Calculated properties

monoclinic ordered Sc0.5Al0.5N (space group C2, monoclinic) by DFT-PBE → shear modulus (Hill average) 152.0 GPa, Young's modulus (Hill average) 369.0 GPa
(1 0 0)-oriented tetragonal HfCo2Si2 surface (space group I4/mmm, tetragonal), slab thickness = 7.5 Å by DFT-PBE → mean distance to the nearest neighbour 2.344 Å, distance between the film's outermost nuclei 5.933 Å, shortest distance between two atoms 2.207 Å
beta-GaSe (space group P63/mmc, hexagonal), 2D sheet, layer count 3 by rev-vdW-DF2 → calculated smallest direct gap 1.144 eV [measured: bulk GaSe (P63/mmc): smallest direct gap = 1.97 eV (powder, diffuse reflectance)]
Ru (space group Fm-3m), (111) surface, 4.3 Å film by DFT-PBEsol → mean distance to the nearest neighbour 2.518 Å, distance between the film's outermost nuclei 1.994 Å, shortest distance between two atoms 2.518 Å
rutile TiO2, chlorine at the oxygen position (Cl_O), sublattice concentration 1/16 by PBE+U (remark: doubtful) → net spin moment of the cell 1 μB
Hf4C3N (space group R-3m) by DFT-r2SCAN → lattice constant a 3.260 Å, lattice constant c 31.89 Å
chalcopyrite AgGaSe2 (space group I-42d), (110) surface, 8.6 Å film by PW91 (remark: doubtful: it includes the strain energy of another functional's geometry) → surface energy 0.26 J/m2
monoclinic Zr3HfC2N2 (space group C2, monoclinic) by r2SCAN+rVV10 (remark: doubtful: it includes the strain energy of another functional's geometry) → energy of mixing from HfZr3N4 and HfZr3C4 in the I4/mmm structure -65.62 meV/atom
(1 1 1)-oriented antifluorite Li2Se surface, slab thickness = 6.9 Å by DFT-PBEsol → surface energy 0.33 J/m2
rhombohedral ZrNCl (space group R-3m, rhombohedral), 2D sheet, thickness 1 layer by DFT-HSE06 → calculated band gap 2.94 eV [measured: bulk ZrNCl (R-3m): band gap = 2.5 eV]
Fe2Ni2B3 (space group C2/c) by PET-OMat-S (machine-learned potential) → bulk modulus 235 GPa
trigonal ordered MoS0.5Te1.5 (space group P3m1, trigonal), neutral sulfur self-interstitial (S_i), cell size N_atoms = 24 by rev-vdW-DF2 (remark: doubtful) → net spin moment of the cell 0.124 μB, largest spin moment on one atom 0.032 μB
monoclinic ReTaS4 (space group Pm, monoclinic) by PBE+D3(BJ) → hole mass (harmonic mean over directions) 0.739 m_e, shear modulus (Hill average) 45.15 GPa, Young's modulus (Hill average) 109.3 GPa, Poisson's ratio (Hill average) 0.210
LuTe2 (space group P4/nmm), neutral Lu interstitial, 24-atom cell by DFT-PBE → density of states within about 0.4 eV of the Fermi level 0.341 states/eV per atom
rhombohedral Zn2CdO3 (space group R3, rhombohedral), phosphorus at the oxygen position (P_O) (site 2 of 4), sublattice concentration 1/12 by DFT-r2SCAN → net spin moment of the cell 1 μB, largest spin moment on one atom 0.270 μB
monoclinic Bi3SbS2TeSe3 (space group Cm, monoclinic), 2D sheet, layer count 2 by HSE06@PBE → calculated smallest direct gap 0.738 eV
(0 0 1)-oriented tetragonal TaSTe surface (space group I-4m2, tetragonal), slab thickness = 10.4 Å by PET-OMAD-S (machine-learned potential) (remark: doubtful) → surface energy 0.44 J/m2
GaLiTe2, (11-20)-oriented slab, ~11 Å thick, indexed on the ordered crystal's axes, outermost Te replaced by S by HSEsol → calculated smallest direct gap 1.478 eV
trigonal Hf2CN (space group P-3m1, trigonal), bismuth at the hafnium position (Bi_Hf), sublattice concentration 1/18 by DFT-PBEsol → density of states within about 0.4 eV of the Fermi level 0.306 states/eV per atom
cubic FeLaO3 (space group Pm-3m, cubic) by DFT (LDA) → bulk modulus 219 GPa [measured: FeLaO3 (Pnma): bulk modulus = 170 GPa (powder, 290 K, high-pressure neutron diffraction to 5.5 GPa)]
AuCu3-type Tl3La by DFT-PBEsol → lattice constant a 4.792 Å, density 11.35 g/cm³, mean distance to the nearest neighbour 3.389 Å, shortest distance between two atoms 3.389 Å [measured: a = 4.799 Å (experimental value quoted from Havinga et al. 1970)]
orthorhombic Na2SO4 (space group Cmcm, orthorhombic), neutral oxygen-site vacancy (V_O) (3-fold site), cell size N_atoms = 28 by HSE06@PBE → calculated widest gap near the Fermi level 5.892 eV, calculated gap between filled and empty levels 5.892 eV
(1 0 0)-oriented beta-AlGaO3 surface, slab thickness = 6.0 Å by DFT-r2SCAN → surface energy 0.59 J/m2
(11-20)-oriented wurtzite GaSb surface, slab thickness = 4.3 Å by PBE+D3(BJ) → electron affinity 3.54 eV [measured: GaSb (cubic, F-43m): electron affinity = 4.06 eV (300 K)]